ZrZn2Ge in I4/mmm by r2SCAN -> V/N 17.3 Å³ per atom
ε-InSe in P-6m2, +2.4% uniaxial strain along [0001], other dimensions held by r2SCAN+D3(BJ) (remark: without LO-TO splitting) -> highest optical phonon frequency at Γ 227 cm⁻¹ [measured: unstrained InSe (P-6m2): highest zone-centre phonon 226 cm⁻¹ (Raman scattering)]
Au₂ZnSiTe₄ in No. 82, using the Ag₂ZnSiTe₄ cell parameters by PBEsol -> lowest optical phonon frequency at Γ (imaginary shown as negative) 21.97 cm⁻¹
Al5N4As in I-4m2 by PBEsol+SOC -> N(E) within ~0.2 eV of E_F 0.119 states/eV per atom
ordered In₀.₂₅Al₀.₇₅Sb₀.₂₅As₀.₇₅ in No. 156, +3% equibiaxial strain in (101̄0) by HSE06 -> lowest optical phonon frequency at Γ (imaginary shown as negative) 43.65 cm⁻¹
YbPdCu4 in F-43m by PBEsol -> lowest optical phonon frequency at Γ (imaginary shown as negative) 100.6 cm⁻¹
Pt₄Ag₆LiAu in No. 139 by PBEsol -> mass per unit volume 14.36 g/cc, mean nearest-neighbour (NN) spacing 2.775 Å, lattice parameter a 3.924 Å, unit-cell parameter c 24.50 Å, mean Ag-site bond distance (CN = 12) 2.813 Å
CdSiF6 in R-3, -1% biaxial strain in the (10-10) plane by PBEsol -> V/N 12.5 Å³ per atom